HSE06 run on intermetallic Mn3Co [No. 225], (110) surface, film thickness 7.9 Å finished: computed band gap Eg = 0.00 eV
r2SCAN run on terbium boride TbB12 [No. 225], (001) surface, film thickness 7.4 Å finished: computed band gap Eg = 0.00 eV; vs experiment: bulk TbB12 (UB12 type, Fm-3m): band gap 0 eV (metallic, no gap)
HSE06 run on intermetallic Sc4FeGa3 [No. 123], (110) surface, film thickness 9.1 Å finished: computed band gap Eg = 0.00 eV
HSEsol run on MgZn2N2 [P-3m1], (10-11) surface, 12.8 Å film finished: computed band gap Eg = 1.29 eV
HSE06 run on TiIr [Cmcm] finished: computed band gap Eg = 0.00 eV; vs experiment: TiIr (phase not stated): band gap 0 eV (a metal, no gap)
HISS run on intermetallic Ba2Mg6Sn3 [No. 189] finished: computed band gap Eg = 0.00 eV
r2SCAN+SOC run on cobalt zinc germanide Co2ZnGe [No. 123], (110) surface, film thickness 4.0 Å finished: computed band gap Eg = 0.00 eV
r2SCAN run on intermetallic BaZn2Al [No. 166], (11-20) surface, film thickness 8.8 Å finished: computed band gap Eg = 0.00 eV
HSE06 run on intermetallic CaRhGa3 [No. 107], (100) surface, film thickness 10.5 Å finished: computed band gap Eg = 0.00 eV
mTASK run on NaSr4B3N6 [Im-3m] finished: computed band gap Eg = 4.45 eV
LDA run on scandium telluride Sc2Te3 [No. 11], (010) surface, film thickness 4.1 Å finished: computed band gap Eg = 1.27 eV
HSE06 run on CaAu2GaAl [P4/nmm], (100) surface, 4.3 Å film finished: computed band gap Eg = 0.00 eV
LDA run on Y2GaTe [Cmcm], (001) surface, 10.3 Å film finished: computed band gap Eg = 0.00 eV
HSE06 run on SnPb2S2Te [No. 164], (11-20) surface, film thickness 6.4 Å finished: computed band gap Eg = 0.00 eV
HSE06 run on Sn4OF6 [No. 19], (001) surface, film thickness 8.0 Å finished: computed band gap Eg = 4.64 eV
HSE06 run on Y4CTe2 [No. 12], (001) surface, film thickness 14.6 Å finished: computed band gap Eg = 0.00 eV
r2SCAN run on barium magnesium silicide BaMg2Si2 [No. 139], (100) surface, film thickness 11.5 Å finished: computed band gap Eg = 0.00 eV
LDA run on CsNaCuP [P21/m] finished: computed band gap Eg = 0.53 eV
HSE06 run on tetragonal InAgSe2, (110) surface, film thickness 8.6 Å finished: computed band gap Eg = 1.99 eV; vs experiment: bulk InAgSe2 (chalcopyrite, I-42d): band gap 1.24 eV
HISS run on scandium gallium aluminum nitride Sc4GaAlN2 [No. 187] finished: computed band gap Eg = 0.00 eV
PBEsol run on AuLaSrSTe2 [No. 63], (010) surface, film thickness 7.2 Å finished: computed band gap Eg = 0.70 eV
HISS+SOC run on intermetallic CaAg3In [No. 107], (100) surface, film thickness 8.2 Å finished: computed band gap Eg = 0.00 eV
HSE06 run on lanthanum vanadium oxide LaVO4 [No. 125], (100) surface, film thickness 8.6 Å finished: computed band gap Eg = 4.50 eV; vs experiment: bulk LaVO4 (monoclinic monazite, P21/c): band gap 3.4 eV (powder, 300 K, diffuse reflectance)
WC run on CsNa2F3 [Immm], (010) surface, 9.1 Å film finished: computed band gap Eg = 5.09 eV
HSEsol run on intermetallic Ti2VMo2 [No. 166], (0001) surface, film thickness 18.0 Å finished: computed band gap Eg = 0.00 eV
HSE06 run on intermetallic Fe4ZnGa [No. 12], (010) surface, film thickness 8.1 Å finished: computed band gap Eg = 0.00 eV
HISS run on Cu3AsTe4 [Pmn21] finished: computed band gap Eg = 0.00 eV
r2SCAN+D4 run on lithium magnesium zinc nitride Li2MgZnN2 [No. 160], (11-20) surface, film thickness 5.2 Å finished: computed band gap Eg = 1.03 eV
r2SCAN run on intermetallic LaIrGa3 [No. 107], (100) surface, film thickness 6.4 Å finished: computed band gap Eg = 0.00 eV
vdW-DF2 run on intermetallic Mg2NiGa3 [No. 63], (010) surface, film thickness 12.7 Å finished: computed band gap Eg = 0.00 eV
LDA run on Cs3KNiO4 [Cm] finished: computed band gap Eg = 0.00 eV
HSE06 run on molybdenum ruthenium germanide MoRuGe [No. 187], (11-20) surface, film thickness 4.2 Å finished: computed band gap Eg = 0.00 eV